First-principles data

Crystal, Space group, System, Functional, V/N [Å^3/atom], expt.
orthorhombic SrPb4Se2S3, "Immm, #71", -, r2SCAN, 28.1, -
monoclinic MgCd2BiClI2, "Pm, #6", -, HSE06, 39.8, -
chalcopyrite AgInS2, -, -, PET-OMAD-S (machine-learned potential), 23.9, volume = 24.16 Å³/atom (diffraction)
orthorhombic Si7C, "Pmm2, #25", -, PBEsol, 17.1, -
Ca5TeSe4, Immm, at 0.5 GPa, BLYP, 28.6, -
Pb2HfNbO6, R3m, -, HSE03, 13.8, -
rhombohedral Cd5S4Se, "R3m, #160", at 8 GPa, r2SCAN, 23.4, -
KRbNaBiF6, F-43m, -, PBEsol+D3(BJ)-ATM, 17.5, -
tetragonal CdP2, "I4_122, #98", -, PET-OMAD-S (machine-learned potential), 21.8, CdP2 (Pna21): volume = 23.07 Å³/atom (diffraction)
orthorhombic Rb4HICl2, "Cmmm, #65", -, PBEsol, 35.9, -
hexagonal Sr2AgCuAs2, "P-6m2, #187", -, PBEsol, 23.0, -
cubic BaMg3O4, "Pm-3m, #221", -, LDA, 13.3, -
orthorhombic Sc2InAlN4, "Cmmm, #65", -3% biaxial strain in the (100) plane, PBEsol, 10.4, -
tetragonal LiScO2, "I4_1/amd, #141", -, SCAN+rVV10, 10.0, -
cubic VOs, "Pm-3m, #221", -, MS-B86bl, 13.5, -
Au2Ag3, I4/mmm, at 3 GPa, HSE06, 17.3, -